Simulation summary

RbIO3 [R3m] by HSE06+D3 → volume 17.9 Å³/atom [experimental value: RbIO3 (Pm-3m): volume = 18.47 Å³/atom (diffraction)]